Benchmark for C11H8IN3O (P-1)

### Volume
| source | value | notes |
|---|---|---|
| lab | 11.51 Å³/atom | 298 K, diffraction |
| lab | 11.25 Å³/atom | 173 K, diffraction |
| r²SCAN+rVV10 | 10.72 Å³/atom | calculated |